With PET-MAD-S 1.6 (machine-learned potential), we obtain for Hf2RuPdAs2 (I-42d) (remark: without LO-TO splitting) a highest optical phonon frequency at Γ of 228 cm^-1. With MACE-MPA-0 (machine-learned potential), we obtain for FeRu7 (No. 225) (remark: without LO-TO splitting) a highest optical phonon frequency at Γ of 135 cm^-1. With LDA, we obtain for tetragonal CHN (at 1 GPa) (remark: without LO-TO splitting) a highest optical phonon frequency at Γ of 2841 cm^-1. With SevenNet-0 (machine-learned potential), we obtain for copper(II) hexafluorosilicate (No. 163) (remark: without LO-TO splitting) a highest optical phonon frequency at Γ of 624 cm^-1. Calculations on Ti3NbNi2 (No. 123) with PET-OMat-S (machine-learned potential) (remark: without LO-TO splitting) yield a highest optical phonon frequency at Γ of 291 cm^-1. With GGA-PBEsol, we obtain for Sr2PtAuZn12 (I4/mmm) (remark: without LO-TO splitting) a highest optical phonon frequency at Γ of 199 cm^-1. With GGA-PBEsol, we obtain for Li2HgSiS2Se2 (No. 42) (remark: without LO-TO splitting) a highest optical phonon frequency at Γ of 490 cm^-1. With MACE-MPA-0+D3(BJ) (machine-learned potential), we obtain for CdPbHg4Se2Te4 (No. 5) (remark: doubtful: it relaxed to a cell whose proportions differ from the given one's by over 8%; without LO-TO splitting) a highest optical phonon frequency at Γ of 192 cm^-1. With r²SCAN, we obtain for Cu2HfP2 (No. 164) (-1.5% biaxial strain in the (0001) plane) (remark: without LO-TO splitting) a highest optical phonon frequency at Γ of 364 cm^-1. With SevenNet-l3i5 (machine-learned potential), we obtain for Mg4Cd3Se5Te2 (R3m) (remark: without LO-TO splitting) a highest optical phonon frequency at Γ of 256 cm^-1. With HSE06, we obtain for SiGe (P-6m2) (remark: without LO-TO splitting) a highest optical phonon frequency at Γ of 475 cm^-1. When Si0.5Ge0.5 (diamond-type random alloy, Fd-3m) is measured, the highest zone-centre phonon is 490 cm⁻¹ (film, 300 K, Raman scattering). With PET-OMat-S (machine-learned potential), we obtain for Mn2ZnGa (P4/mmm) (remark: without LO-TO splitting) a highest optical phonon frequency at Γ of 254 cm^-1. Calculations on ordered PbTe0.5S0.5 (No. 123) with GGA-PBEsol (remark: without LO-TO splitting) yield a highest optical phonon frequency at Γ of 95 cm^-1. With PBEsol+D3(BJ), we obtain for gray arsenic (remark: without LO-TO splitting) a highest optical phonon frequency at Γ of 229 cm^-1. When As (R-3m) is measured, the highest zone-centre phonon is 257 cm⁻¹ (A1g mode, crystalline arsenic, Raman). Calculations on Cs2RuF6 (P-3m1) with SevenNet-l3i5 (machine-learned potential) (remark: without LO-TO splitting) yield a highest optical phonon frequency at Γ of 547 cm^-1. With PET-MAD-S 1.6 (machine-learned potential), we obtain for Mo15Sn2Se19 (No. 167) (-1% biaxial strain in the (0001) plane) (remark: without LO-TO splitting) a highest optical phonon frequency at Γ of 274 cm^-1. Calculations on H5NCl2 (No. 44) with LDA (remark: without LO-TO splitting) yield a highest optical phonon frequency at Γ of 3074 cm^-1. Calculations on Cs2CuAuC4 (P4/mmm) with BEEF-vdW (remark: without LO-TO splitting) yield a highest optical phonon frequency at Γ of 1961 cm^-1. With SevenNet-0 (machine-learned potential), we obtain for InSeO3H (No. 2) (remark: without LO-TO splitting) a highest optical phonon frequency at Γ of 1514 cm^-1. With GAM, we obtain for NaAg2TlSe2 (No. 164) (remark: without LO-TO splitting) a highest optical phonon frequency at Γ of 121 cm^-1. With PET-OMat-S (machine-learned potential), we obtain for VAsSiO (No. 51) (remark: without LO-TO splitting) a highest optical phonon frequency at Γ of 466 cm^-1. Calculations on Cs4KCuO2S (P4/mmm) with SevenNet-l3i5 (machine-learned potential) (remark: without LO-TO splitting) yield a highest optical phonon frequency at Γ of 623 cm^-1. With r²SCAN, we obtain for MnBi2AlO6 (No. 146) (remark: without LO-TO splitting) a highest optical phonon frequency at Γ of 687 cm^-1. With GGA-PBEsol, we obtain for Cs2SnCl4I2 (No. 139) (remark: without LO-TO splitting) a highest optical phonon frequency at Γ of 274 cm^-1. Calculations on CaLaAuCd (F-43m) with GGA-PBEsol (remark: without LO-TO splitting) yield a highest optical phonon frequency at Γ of 168 cm^-1. With r²SCAN, we obtain for LiCd2AlTe4 (No. 121) (remark: without LO-TO splitting) a highest optical phonon frequency at Γ of 310 cm^-1. Calculations on Mg2GaVO6 (No. 146) with SevenNet-l3i5 (machine-learned potential) (remark: without LO-TO splitting) yield a highest optical phonon frequency at Γ of 691 cm^-1. Calculations on Cu2ZnPbS4 (Ama2) with MACE-MPA-0 (machine-learned potential) (remark: without LO-TO splitting) yield a highest optical phonon frequency at Γ of 283 cm^-1. Calculations on La2Ni4RhB4 (No. 69) with MACE-MPA-0 (machine-learned potential) (remark: doubtful: it relaxed to a cell whose proportions differ from the given one's by over 8%; without LO-TO splitting) yield a highest optical phonon frequency at Γ of 573 cm^-1. With GGA-PBEsol, we obtain for Ti3PbO (Pm-3m) (remark: without LO-TO splitting) a highest optical phonon frequency at Γ of 494 cm^-1. Calculations on HfMnIr2Co2Al2 (No. 115) with MACE-MPA-0 (machine-learned potential) (remark: without LO-TO splitting) yield a highest optical phonon frequency at Γ of 347 cm^-1. Calculations on ZrCo2P2 (No. 139) with MACE-MPA-0 (machine-learned potential) (remark: without LO-TO splitting) yield a highest optical phonon frequency at Γ of 410 cm^-1.